DFT results

According to rVV10, a two-dimensional structure of SnSeTe has a calculated band gap E$_{g}$ of 0.00 eV.

As measured, PtGa2 (Fm-3m) has a volume of 17.21 Å³/atom (diffraction). At the DFT (r2SCAN) level, fluorite-type PtGa$_{2}$ (space group Fm$\bar{3}$m) shows a volume of 17.4 A^3/atom.

At the DFT (PBEsol) level, Cd$_{3}$SiS (space group P3m1) shows a volume of 20.7 A^3/atom.

At the DFT (PBEsol) level, Na$_{3}$AsSe$_{4}$ (space group I$\bar{4}$3m) shows a bulk elastic modulus of 23 GPa.

According to DFT (r2SCAN), ordered Ta$_{0.25}$Nb$_{0.75}$N (space group C2/m) has a volume of 10.8 A^3/atom.

According to DFT (PBEsol), GeSb$_{2}$Te$_{4}$ (GST-124) (space group R$\bar{3}$m) (uniaxial strain ∥ [1$\bar{1}$00]: -2.25%) has a volume of 28.7 A^3/atom.

According to DFT (PBEsol), YSc2In3N6 (space group P3m1) (+1% biaxial strain in the (0001) plane) has an E(ε) − E(0) of 3.103 meV/atom and a mean in-plane normal stress in the tension-positive convention of 4.025 GPa.

According to GFN1-xTB (tight binding), ordered In$_{0.25}$Ga$_{0.25}$Al$_{0.5}$P (space group P$\bar{4}$m2) (remark: without LO-TO splitting) has an ω$_{max}$(Γ) of 399 cm-1.

Experiment gives unstrained CaMgC2O6 (R-3) a volume of 10.65 Å³/atom (diffraction). At the r2SCAN+rVV10 level, dolomite CaMgC$_{2}$O$_{6}$ (space group R$\bar{3}$) ((0001) in-plane biaxial strain of -1.2%) shows a volume of 10.4 A^3/atom.

According to DFT (PBE), V$_{3}$Fe$_{2}$Cd$_{6}$Al$_{2}$ (space group I$\bar{4}$3m) has a volume of 17.6 A^3/atom.

At the DFT (PBE) level, NiAs-type manganese monoselenide (remark: without LO-TO splitting) shows an ω$_{max}$(Γ) of 191 cm-1.

At the PET-OMat-S (machine-learned potential) level, Fe$_{4}$Co$_{3}$Ni (space group P4/mmm) shows a volume of 11.5 A^3/atom.

According to DFT (PBE), PdPt$_{2}$Co$_{3}$O$_{6}$ (space group C2/m) ((001) in-plane biaxial strain of +1.2%) has a D(E) averaged from about 0.4 eV below to about 0.4 eV above E$_{F}$ of 0.272 states/eV per atom.

Measurements on NiCO3 (R-3c) find an ordered moment of 1.9 μB (for Ni, at 4.5 K, by neutron diffraction, on a powder). According to LDA+U, NiCO3 (space group R-3c) (-1% uniaxial strain along [11-20]) has a maximum local spin moment of 1.710 Bohr magnetons.

According to DFT (r2SCAN), Ba2ZrTiO6 (space group Fm-3m) (-1% biaxial strain in the (001) plane) has a minimum optical phonon frequency ω$_{min}$ at the Γ point (imaginary modes negative) of 81.67 cm-1.

According to PET-OMAD-S (machine-learned potential), ordered Mg$_{0.5}$Cd$_{0.5}$F$_{2}$ (space group Cmmm) ((010) in-plane biaxial strain of -3%) (remark: without LO-TO splitting) has an ω$_{max}$(Γ) of 569 cm-1.

At the SevenNet-0 (machine-learned potential) level, HfMoN$_{2}$ (space group P$\bar{3}$m1) shows an enthalpy of formation of -0.96 eV/atom.

According to MACE-MPA-0 (machine-learned potential), FeIrNi2 (space group Pmm2) (+1.5% uniaxial strain along [010]) has an E(ε) − E(0) of 1.844 meV/atom and a uniaxial stress (+ tensile, − compressive) of 3.248 GPa.

At the PBE+D3(BJ) level, ZnSnS$_{3}$ (space group R$\bar{3}$) shows a density of 4.450 g/cm³, a mean nearest-neighbour distance of 2.333 Å, a length of lattice vector a of 6.372 Å, a c lattice constant of 17.84 Å and a ⟨d$_{NN}$⟩ (Zn site, 3-fold coordination) of 2.275 Å.

According to DFT (PBE), ordered Sn$_{0.25}$Si$_{0.75}$ (space group P3m1) has a volume of 24.0 A^3/atom.

At the DFT (PBEsol) level, PbBeS$_{2}$ (space group R$\bar{3}$m) (remark: without LO-TO splitting) shows an ω$_{max}$(Γ) of 326 cm-1.

According to DFT (PBEsol), smithsonite (zinc(II) carbonate) (space group R$\bar{3}$c) (uniaxial strain ∥ [0001]: -2.4%) has an E(ε) − E(0) of 2.299 meV/atom and a uniaxial stress (+ tensile, − compressive) of -2.942 GPa.

At the DFT (r2SCAN) level, LiCrMo2O8 (space group P-1) shows a net spin moment of 0.25 μB per atom.

According to DFT (PBEsol), Sr$_{4}$RuIrO$_{8}$ (space group C2/m) ((010) in-plane biaxial strain of -2%) has a calculated band gap E$_{g}$ of 0.00 eV.

According to SCAN, Ga$_{5}$Al$_{2}$PAs$_{6}$ (space group R3m) has a m$_{e}$* of 0.07 m₀.

At the GLLB-SC level, SrC$_{2}$N$_{2}$Te$_{2}$ (space group C2/c) shows a calculated band gap E$_{g}$ of 3.92 eV.

At the WC level, a two-dimensional structure of NiTiO$_{2}$Br$_{2}$ shows a net spin moment of 0.33 μB per atom.

According to MACE-MPA-0 (machine-learned potential), Li$_{6}$MnCl$_{8}$ (space group Fm$\bar{3}$m) has a volume of 18.9 A^3/atom.

According to DFT-LDA, MoCo3Si8 (space group Cmmm) has a volume of 13.1 A^3/atom.

According to DFT (PBEsol), Pb2SeTe (space group R-3m) (at 0.5 GPa) has a minimum optical phonon frequency ω$_{min}$ at the Γ point (imaginary modes negative) of 50.72 cm-1.

According to DFT-LDA, PbSnCO (space group P3m1) has a volume of 18.1 A^3/atom.

According to AM05, a two-dimensional structure of ScInSe$_{2}$Te (remark: doubtful) has an E$_{vac}$ − E$_{VBM}$ of 4.97 eV.